Simulation summary

PET-OMAD-S (machine-learned potential) gives CoNiGeSi (space group #26) (biaxial ε_∥ = -2.25%, (100) plane) a volume per atom of 12.2 A^3/atom.

rigid-ion Morse (force field) gives ordered Ge0.5Sn0.5O2 (space group #14) a volume per atom of 10.6 A^3/atom.

PBEsol predicts that TaNb7C4N4 (space group #5) (biaxial ε_∥ = +1.6%, (001) plane) has a volume per atom of 11.2 A^3/atom.

PBEsol gives Ga2AlAs3 (space group P-4m2) a volume per atom of 23.0 A^3/atom.

PBE gives Nb2Cr2CN (space group P4mm) (-3% uniaxial strain along [100]) a volume per atom of 11.2 A^3/atom.

PBE gives CaZn2O3 (space group #156) a volume per atom of 14.2 A^3/atom.

PET-OMat-S (machine-learned potential) predicts that BaTi2HfO6 (space group #123) has a volume per atom of 12.2 A^3/atom.

PET-MAD-S 1.6 (machine-learned potential) predicts that NbMn (space group #166) has a volume per atom of 14.8 A^3/atom.

AM05+U gives ordered HgSe0.4Te0.6 (space group #119) a volume per atom of 32.7 A^3/atom.

PET-OMAD-S+D3(BJ) (machine-learned potential) predicts that HfTiSi2O8 (space group #47) (biaxial ε_∥ = -1.5%, (010) plane) has a volume per atom of 9.3 A^3/atom.

LDA gives Ge2Ga2O5 (space group P-3m1) (at 1.5 GPa) a volume per atom of 11.1 A^3/atom.

rev-vdW-DF2 gives Pt3SSe5 (space group #156) (biaxial ε_∥ = +1%, (0001) plane) a volume per atom of 20.2 A^3/atom.

r2SCAN predicts that Hf2Ge (space group #140) (biaxial ε_∥ = -1.5%, (100) plane) has a volume per atom of 18.7 A^3/atom.

GFN1-xTB (tight binding) gives Al3GaAs4 (space group P-43m) (+1.5% biaxial strain in the (111) plane) a volume per atom of 22.7 A^3/atom.

PBE+U predicts that Co2Ru2O7 (space group #227) has a volume per atom of 11.0 A^3/atom.

Measurements on unstrained NiAs (P63/mmc) find a volume of 14.07 Å³/atom (diffraction). MACE-MPA-0 (machine-learned potential) gives nickeline (nickel monoarsenide) (space group #194) (biaxial ε_∥ = -2%, (0001) plane) a volume per atom of 14.3 A^3/atom.

PBEsol predicts that Zr2GeSiO8 (space group I-4) (-3% biaxial strain in the (001) plane) has a volume per atom of 9.7 A^3/atom.

r2SCAN predicts that ScGaSi2O7 (space group #5) has a volume per atom of 10.8 A^3/atom.

PBE gives TaW (space group #65) a volume per atom of 17.0 A^3/atom.

In the lab, LaAlO3 (Pm-3m) shows a volume of 11.08 Å³/atom (diffraction). SevenNet-0 (machine-learned potential) gives lanthanum aluminium oxide (space group #148) a volume per atom of 12.7 A^3/atom.

In the lab, TiN (Fm-3m) shows a volume of 9.49 Å³/atom (diffraction). CHGNet 0.3.0 (machine-learned potential) predicts that δ-titanium(III) nitride has a volume per atom of 9.6 A^3/atom.

LDA predicts that Pb3GeO4 (space group #8) has a volume per atom of 16.7 A^3/atom.

As measured, Si3N4 (P63/m) at ambient pressure has a volume of 10.40 Å³/atom (295 K, diffraction). PET-OMat-S (machine-learned potential) predicts that β-trisilicon tetranitride (under 4 GPa) has a volume per atom of 10.4 A^3/atom.

In the lab, Y2O3 (Ia-3) shows a volume of 14.91 Å³/atom (diffraction). r2SCAN gives yttrium sesquioxide (space group #114) a volume per atom of 17.8 A^3/atom.

Tersoff (force field) predicts that CSi7 (space group #146) (biaxial ε_∥ = -0.8%, (0001) plane) has a volume per atom of 15.4 A^3/atom.

PBE gives Sc2GaAlN4 (space group #25) a volume per atom of 12.1 A^3/atom.

PBEsol predicts that ordered Hf0.25Zr0.75S2 (space group #25) has a volume per atom of 19.9 A^3/atom.

PBE+U gives Li2CdMnF7 (space group #74) a volume per atom of 13.6 A^3/atom.

PBEsol gives Mg2CdZn3O6 (space group #8) (uniaxial [001] strain of -2.25%) a volume per atom of 12.4 A^3/atom.

BLYP predicts that TiSi2O6 (space group #21) has a volume per atom of 16.3 A^3/atom.

Experiment gives unstrained SiC (24-layer polytype, R3m) a volume of 10.37 Å³/atom (diffraction). PBEsol gives 24R-carborundum (biaxial ε_∥ = +1%, (0001) plane) a volume per atom of 10.5 A^3/atom.

PBEsol gives IrCo (space group #166) (biaxial ε_∥ = -2.4%, (0001) plane) a volume per atom of 12.0 A^3/atom.